Simulation summary

Task: estimate the MS0 result for a neutral W vacancy (4-fold site) in W3B2 in P4/mbm (30-atom cell).
Answer: density of states within about 0.4 eV of the Fermi level 0.396 states/eV per atom

Q: What does PBEsol give for Sc2ZrAlC (scandium zirconium aluminum carbide) in #123?
A: The elastic constant C33 is 302.0 GPa, the elastic constant C44 is 82.58 GPa, the Poisson's ratio (Hill average) is 0.189, the longitudinal speed of sound in a polycrystal is 7.725 km/s, the transverse speed of sound in a polycrystal is 4.783 km/s and the elastic Debye temperature is 601.3 K.

Task: estimate the HISS+SOC result for a (110)-oriented surface of Ba-Sr-Ca compound Ba2SrCa in #99 (13.5 Å film) (remark: doubtful: it includes the strain energy of another functional's geometry).
Answer: surface energy 0.4 J/m2

Task: estimate the PBEsol result for Ba2AuO2Br in R-3m.
Answer: formation energy -2.1 eV/atom

Q: What does HSE06 give for a Cr dopant on a Mo site in epsilon-molybdenum trioxide (1 in 8)?
A: The calculated widest gap near the Fermi level is 2.978 eV and the calculated gap between filled and empty levels is 2.978 eV.
Measurements on undoped MoO3 (orthorhombic alpha-MoO3, Pnma) find a band gap of 3.2 eV.

Task: estimate the r2SCAN+rVV10 result for a 2D form of Ge2STe in #26 (4 layers) (remark: doubtful).
Answer: mean electron effective mass 0.58 m_e

Task: estimate the PET-MAD-S 1.6 (machine-learned potential) result for Ta3Nb3W4Mo4 in Cmmm.
Answer: transverse speed of sound in a polycrystal 2.370 km/s and elastic Debye temperature 308.2 K

Task: estimate the r²SCAN result for Li substituting for Pd (site 1 of 3) in Mg2Pd8Zn in P4/mmm (1 in 32).
Answer: density of states within about 0.4 eV of the Fermi level 0.602 states/eV per atom

Task: estimate the rigid-ion Morse (force field) result for a (110)-oriented surface of antifluorite lithium oxide (14.6 Å film).
Answer: surface energy 0.9 J/m2

Q: What does r2SCAN+rVV10 give for a neutral Mo vacancy (site 1 of 2) in TaWMo2S8 in Pm (24-atom cell)?
A: The density of states within about 0.4 eV of the Fermi level is 0.380 states/eV per atom.

Task: estimate the r²SCAN result for Cu substituting for Zn (next to 4 Ca and 4 Sr) in SrCa3Zn2 in P4mm (1 in 8).
Answer: density of states within about 0.4 eV of the Fermi level 0.792 states/eV per atom

Task: estimate the LDA result for a (0001)-oriented surface of Pd3NiSb8 (palladium nickel antimonide) in #148 (7.4 Å film).
Answer: work function 4.8 eV